DFT results

formula	space group	system	lab value	theory	remark	result
tetragonal V2Rh3	I4/mmm	-	-	rSCAN	doubtful: it includes the strain energy of another functional's geometry	formation energy per atom -0.35 eV per atom
rhombohedral KHBr2	R-3m	-	-	DFT-r2SCAN	-	incompressibility 10 GPa
hexagonal CaLa2Zn6	P6/mmm	+1.5% uniaxial strain along [0001], other dimensions held	-	DFT-r2SCAN	-	mean nearest-neighbour (NN) spacing 2.799 angstrom; minimum first-shell distance around Ca 3.216 angstrom; largest Ca–ligand distance in the first coordination shell 3.216 angstrom
tetragonal WFe2AuN	P4/mmm	-	-	DFT-HSE06	not the ground state	total magnetic moment per atom 1.09 μB per atom
W2MoCo3	Pmm2	at 6 GPa	-	DFT-HSE06	-	average volume per atom 12.6 Å3/atom
monoclinic CH3Cl	P21/c	at 2 GPa	-	rVV10	without LO-TO splitting	top zone-centre optical mode 3116 cm^-1
BaCu2O2	I41/amd	+2% biaxial strain in the (001) plane	unstrained BaCu2O2 (I41/amd): a = 5.722, c = 10.064 Å (diffraction)	DFT-r2SCAN	-	unit cell dimension a 5.840 angstrom; mass per unit volume 5.834 g/cm³; mean nearest-neighbour (NN) spacing 1.987 angstrom; largest Ba–ligand distance in the first coordination shell 2.923 angstrom; ε_⊥ (normal to the (001) plane) -1.636 %
monoclinic Sn3As2Se3Te3	C2/m	-	-	DFT-PBEsol	-	formation energy per atom -0.13 eV per atom